Computed values

| crystal | symmetry | case | method | remark | volume [Å³/atom] | measured |
|---|---|---|---|---|---|---|
| CaTaNO2 | I4/mcm | - | DFT (PBEsol) | - | 12.0 | - |
| alpha-titanium | - | -1% [11-20] uniaxial strain | AM05 | - | 16.6 | unstrained Ti (P63/mmc): volume 17.66 Å³/atom (diffraction) |
| NbMoCN | R3m | at 2.5 GPa | optB86b-vdW | - | 10.8 | - |
| CaCu4In | F-43m | - | HSE03 | - | 16.1 | - |
| In4BiSb3 | I4mm | at 0.5 gigapascals | DFT (PBEsol) | doubtful: it relaxed to a cell whose proportions differ from the given one's by over 8% | 27.7 | - |
| VTiRh6 | P4/mmm | - | r²SCAN+SOC | - | 13.7 | - |
| Ag2CdSiSe4 | Pmn21 | - | PET-OMat-S (machine-learned potential) | - | 26.5 | - |
| TiAgZnCd | P4mm | - | GAM | - | 18.2 | - |
| Nb2WCN2 | Pm | - | PET-MAD-S 1.6 (machine-learned potential) | - | 10.8 | - |
| Ru2Ir2Co | Immm | - | DFT (PBEsol) | - | 13.1 | - |
| SrAuO2 | P4/mmm | - | r2SCAN meta-GGA | - | 15.2 | - |
| SbSF | Pnma | - | rVV10 | - | 19.3 | - |
| KIn3F4 | Pm | - | AM05 | - | 20.4 | - |
| ordered Ga0.6Al0.4As0.6P0.4 | Cm | - | DFT (PBEsol) | - | 21.7 | - |
| La4Ni2Zn2BC | I4/mmm | - | DFT (PBEsol) | - | 21.0 | - |
| TiZr2Si2 | P4/mbm | - | DFT (PBEsol) | - | 17.2 | - |
| ordered Si0.3Ge0.7 | R3m | (0001)-plane biaxial strain: +2% | r2SCAN meta-GGA | - | 22.7 | - |
| CaNiCuSi2 | I-4m2 | - | r2SCAN meta-GGA | - | 15.6 | - |
| B2AsN | P-4m2 | at 4 gigapascals | SG4 | - | 9.2 | - |
| ordered W0.5Mo0.5PtAl2 | Pmmm | - | AM05 | - | 14.7 | - |
| Ba2FeSbO6 | Fm-3m | - | r²SCAN-L | not the ground state | 13.4 | - |
| ordered Zr0.5Ti0.5Se2 | P2/m | (100)-plane biaxial strain: -3% | rVV10 | - | 23.3 | unstrained Zr0.5Ti0.5Se2 (P2/m): volume 23.13 Å³/atom (diffraction) |
| YAl3O6 | R3 | - | HSE06 hybrid DFT | - | 9.6 | - |
| ordered Sc0.5In0.5N | P3m1 | at 8 gigapascals | DFT (PBEsol) | - | 13.9 | - |